Relaxed structures from a DFT study of Br on O's site in MgAl2O4 (Fd-3m)

They can include metastable forms and reference structures, such as a clean host or a free molecule. Learned potentials proposed many of the starting structures, and made any amorphous part.

A periodic cell (Al24BrMg12O47, charge +1), relaxed in DD-RSH-CAM with forces of up to 0.12 eV/Å left:
84
Lattice="-8.0847 -4.0424 4.0424 -4.0424 4.0424 8.0847 -4.0424 8.0847 -4.0424" pbc="T T T"
Al -4.052 6.052 -1.999
Al -6.067 8.075 -1.982
O -5.95 6.157 -1.894
O -9.97 3.878 -0.156
O -4.132 6.171 -0.104
O -5.93 7.965 -0.09
Al -2.038 2.06 -0.013
Al -8.055 4.042 0.012
Al -6.015 6.054 -0.012
O -3.9 1.892 0.126
O -6.134 4.16 0.13
O -7.891 5.959 0.131
Mg -11.705 4.484 0.42
Mg -7.05 1.023 1.027
Mg -7.053 9.1 1.003
Br -10.286 5.883 1.838
O -3.9 0.104 1.918
O -10.234 1.913 1.89
O -2.116 1.909 1.923
O -7.89 4.164 1.92
O -6.087 5.96 1.926
Al -4.004 2.019 2.042
Al -6.003 4.031 2.015
Al -7.878 6.07 2.026
O -8.213 -0.091 2.11
O -5.909 2.143 2.126
O -4.119 3.922 2.148
O -8.226 7.972 2.12
O -12.281 3.878 2.155
Mg -9.119 3.078 3.005
Mg -5.044 -1.016 3.069
Mg -5.008 7.091 3.073
O -8.26 -1.872 3.865
O -10.015 -0.091 3.912
O -5.924 3.943 3.932
O -8.22 6.182 3.904
O -10.004 7.972 3.898
Al -8.103 0.033 4.021
Al -6.083 2.056 3.991
O -4.151 2.148 3.953
Al -8.094 8.105 4.031
O -6.187 0.18 4.134
O -7.996 1.947 4.129
Al -12.113 4.042 4.069
Al -4.02 4.041 4.051
O -6.208 8.212 4.131
O -7.988 10.075 4.136
O -10.205 4.165 4.236
O -11.993 5.959 4.234
Al -10.099 6.07 4.246
Mg -7.079 5.051 5.045
Mg -11.099 1.023 5.074
Mg -11.121 9.099 5.072
O -7.991 0.18 5.937
O -6.224 1.958 5.901
O -7.993 8.212 5.916
Al -6.087 0.177 6.038
Al -8.134 2.056 6.042
O -11.994 4.16 5.991
O -10.199 5.959 6.037
Al -10.109 4.03 6.122
O -3.916 4.17 6.052
Al -12.137 6.054 6.11
O -5.982 6.207 6.143
Al -14.106 8.075 6.057
Al -6.073 8.101 6.051
O -9.999 2.142 6.215
O -8.192 3.944 6.2
O -14.019 6.157 6.174
O -12.214 7.965 6.195
Mg -5.14 2.987 6.985
Mg -9.055 -1.016 7.08
Mg -9.052 7.09 7.117
O -8.171 2.147 7.974
O -9.977 3.922 8.006
O -12.228 6.171 7.993
Al -10.082 2.02 8.12
Al -8.073 4.04 8.104
Al -14.123 6.052 8.073
O -10.206 0.104 8.224
O -11.998 1.892 8.225
O -6.073 4.17 8.209
O -10.202 1.909 10.008
Al -12.137 2.06 10.087

A periodic cell (Al24BrMg12O47, charge -1), relaxed in DD-RSH-CAM with forces of up to 0.12 eV/Å left:
84
Lattice="-8.0847 -4.0424 4.0424 -4.0424 4.0424 8.0847 -4.0424 8.0847 -4.0424" pbc="T T T"
Al -3.984 6.122 -2.026
O -5.906 6.171 -1.957
Al -6.062 8.067 -1.987
O -9.873 3.974 -0.174
O -4.088 6.166 -0.165
Al -8.007 4.025 -0.052
Al -5.933 5.988 -0.107
O -5.962 7.927 -0.086
Al -2.044 2.01 -0.021
O -6.09 4.059 0.018
O -7.797 5.891 -0.003
O -3.914 1.865 0.11
Mg -11.649 4.451 0.479
Mg -7.086 1.012 1.023
Mg -7.142 8.986 1.16
O -5.832 5.755 1.76
O -3.917 0.077 1.923
O -10.148 1.933 1.95
O -2.126 1.882 1.912
Al -5.938 3.949 1.937
O -7.814 4.17 1.877
Br -10.181 5.96 1.856
Al -7.636 6.056 1.873
Al -10.119 0.044 2.011
O -8.209 -0.117 2.131
Al -3.998 1.969 2.06
O -5.913 2.099 2.123
O -4.072 3.832 2.142
O -12.296 3.98 2.236
O -8.541 8.957 2.513
Mg -9.106 3.164 3.007
Mg -5.135 7.058 3.03
Mg -5.06 -1.029 3.108
O -8.262 -1.908 3.876
O -10.032 -0.123 3.916
O -5.926 3.936 3.889
O -10.151 7.885 3.941
Al -8.033 7.874 3.895
Al -8.123 0.022 4.029
Al -6.117 2.068 4.005
O -4.163 2.111 3.963
O -8.062 1.937 4.084
Al -4.026 4.006 4.054
Al -12.157 4.051 4.079
O -6.196 0.212 4.189
O -12.055 5.93 4.25
O -6.186 8.279 4.171
O -10.261 4.153 4.258
Al -10.157 6.055 4.307
O -8.351 6.125 4.295
O -7.806 10.544 4.318
Mg -11.138 1.002 5.059
Mg -7.071 4.967 5.116
Mg -11.135 9.103 5.074
O -8.049 0.2 5.938
O -6.429 2.129 5.871
O -7.974 8.292 5.852
Al -8.227 2.087 6.018
O -12.065 4.13 6.002
O -3.923 4.157 6.003
Al -10.185 4.031 6.145
O -10.315 5.918 6.103
Al -12.192 6.035 6.116
O -5.986 6.197 6.145
O -12.219 7.943 6.146
Al -14.109 8.075 6.055
Al -6.163 0.332 6.151
O -10.065 2.135 6.214
O -8.299 3.948 6.22
O -14.04 6.179 6.197
Mg -5.01 2.792 6.959
Mg -8.996 7.037 6.974
Mg -9.07 -1.042 7.086
O -8.228 2.135 7.982
O -10.022 3.9 8.027
O -12.24 6.179 8.001
Al -10.127 2.016 8.124
Al -8.084 4.015 8.102
Al -14.119 6.13 8.116
O -10.217 0.105 8.215
O -12.037 1.887 8.211
O -6.118 4.13 8.182
O -10.222 1.913 10.008
Al -12.158 2.031 10.087

A periodic cell (Al24BrMg12O47, net moment 1 μB), relaxed in DD-RSH-CAM:
84
Lattice="-8.0847 -4.0424 4.0424 -4.0424 4.0424 8.0847 -4.0424 8.0847 -4.0424" pbc="T T T"
Al -4.049 6.054 -1.997
Al -6.067 8.076 -1.981
O -5.949 6.159 -1.888
O -9.964 3.881 -0.156
O -4.131 6.173 -0.103
O -5.929 7.965 -0.088
Al -2.036 2.06 -0.013
Al -8.054 4.044 0.011
Al -6.015 6.054 -0.011
O -3.9 1.892 0.128
O -6.134 4.157 0.128
O -7.891 5.957 0.131
Mg -11.706 4.48 0.418
Mg -7.052 1.022 1.025
Mg -7.057 9.103 1.008
Br -10.288 5.88 1.837
O -3.899 0.106 1.916
O -10.228 1.914 1.896
O -2.115 1.911 1.921
O -7.889 4.164 1.917
O -6.082 5.955 1.92
Al -4.004 2.02 2.041
Al -6.003 4.029 2.013
Al -7.874 6.069 2.026
O -8.213 -0.091 2.111
O -5.912 2.143 2.123
O -4.12 3.922 2.146
O -8.227 7.964 2.121
O -12.281 3.881 2.16
Mg -9.117 3.081 3.007
Mg -5.041 -1.014 3.069
Mg -5.012 7.088 3.075
O -8.257 -1.869 3.868
O -10.013 -0.09 3.912
O -4.153 2.147 3.946
O -5.925 3.945 3.923
O -8.222 6.178 3.903
O -10.004 7.964 3.898
Al -8.104 0.033 4.021
Al -6.085 2.057 3.988
Al -8.093 8.105 4.032
O -6.191 0.179 4.132
O -8.001 1.943 4.124
Al -12.114 4.044 4.07
Al -4.021 4.039 4.051
O -6.206 8.214 4.136
O -7.977 10.082 4.147
O -10.207 4.164 4.235
O -11.994 5.957 4.233
Al -10.099 6.069 4.25
Mg -7.076 5.05 5.048
Mg -11.1 1.022 5.073
Mg -11.117 9.103 5.067
O -7.992 0.179 5.933
O -6.235 1.963 5.889
O -7.989 8.214 5.919
Al -6.085 0.181 6.039
Al -8.137 2.057 6.04
O -11.996 4.157 5.991
O -10.205 5.955 6.043
Al -10.112 4.03 6.122
O -3.912 4.173 6.052
Al -12.136 6.054 6.109
O -5.979 6.209 6.145
Al -14.105 8.076 6.058
Al -6.072 8.102 6.053
O -10.002 2.143 6.213
O -8.201 3.945 6.2
O -14.013 6.159 6.176
O -12.213 7.965 6.196
Mg -5.141 2.977 6.984
Mg -9.055 -1.014 7.083
Mg -9.05 7.088 7.113
O -8.178 2.147 7.971
O -9.979 3.922 8.005
O -12.228 6.173 7.993
Al -10.083 2.02 8.121
Al -8.074 4.039 8.103
Al -14.122 6.054 8.075
O -10.209 0.106 8.225
O -11.996 1.892 8.225
O -6.073 4.173 8.213
O -10.203 1.911 10.01
Al -12.137 2.06 10.089

A periodic cell (Al24BrMg12O47, net moment 1 μB), relaxed in DD-RSH-CAM with forces of up to 0.11 eV/Å left:
84
Lattice="-8.0847 -4.0424 4.0424 -4.0424 4.0424 8.0847 -4.0424 8.0847 -4.0424" pbc="T T T"
Al -4.009 6.091 -1.965
Al -6.058 8.059 -1.981
O -5.92 6.158 -1.898
O -9.939 3.904 -0.147
O -4.11 6.171 -0.102
O -5.935 7.949 -0.086
Al -2.034 2.012 -0.018
Al -8.036 4.016 -0.018
Al -5.99 6.028 -0.029
O -3.897 1.861 0.124
O -6.107 4.101 0.096
O -7.85 5.873 0.052
Mg -11.733 4.408 0.423
Mg -7.067 1.007 1.033
Mg -7.109 9.026 1.081
Br -10.237 5.964 1.818
O -3.903 0.076 1.923
O -10.184 1.898 1.939
O -2.116 1.88 1.918
O -7.863 4.132 1.905
O -5.974 5.828 1.885
Al -5.96 3.973 1.979
Al -7.78 5.984 1.992
O -8.217 -0.118 2.114
Al -3.996 1.98 2.058
O -5.909 2.112 2.122
O -4.087 3.867 2.141
O -12.268 3.925 2.21
O -8.496 8.797 2.39
Mg -9.132 3.109 3.003
Mg -5.052 -1.026 3.115
Mg -5.061 7.083 3.056
O -8.261 -1.905 3.867
O -10.027 -0.127 3.915
O -5.931 3.938 3.901
O -8.223 6.221 3.898
Al -8.123 0.023 4.022
Al -6.12 2.066 3.992
O -4.16 2.132 3.952
Al -4.021 4.016 4.048
O -10.091 7.947 3.978
Al -8.124 8.147 4.031
O -8.06 1.934 4.088
Al -12.13 4.06 4.075
O -6.223 8.245 4.142
O -6.213 0.21 4.156
O -10.216 4.187 4.233
O -12.02 5.953 4.233
Al -10.125 6.09 4.245
O -7.895 10.283 4.302
Mg -7.085 5.031 5.047
Mg -11.106 1.001 5.072
Mg -11.153 9.126 5.104
O -8.04 0.197 5.941
O -6.404 2.093 5.865
O -7.991 8.235 5.911
Al -8.207 2.091 6.012
O -3.913 4.145 6.035
O -12.018 4.159 5.994
O -10.227 5.956 6.042
Al -6.16 0.305 6.1
Al -10.143 4.051 6.129
Al -12.162 6.051 6.104
O -5.992 6.193 6.137
Al -14.111 8.067 6.061
Al -6.075 8.096 6.055
O -10.043 2.155 6.21
O -8.26 3.974 6.194
O -14.026 6.165 6.187
O -12.225 7.946 6.177
Mg -5.016 2.768 6.918
Mg -9.073 -1.031 7.083
Mg -9.027 7.058 7.083
O -8.211 2.15 7.972
O -10 3.917 8.012
O -12.226 6.163 7.994
Al -10.107 2.022 8.126
Al -8.069 4.021 8.099
Al -14.114 6.08 8.104
O -10.213 0.107 8.22
O -12.02 1.883 8.221
O -6.062 4.122 8.193
O -10.212 1.907 10.015
Al -12.147 2.032 10.09
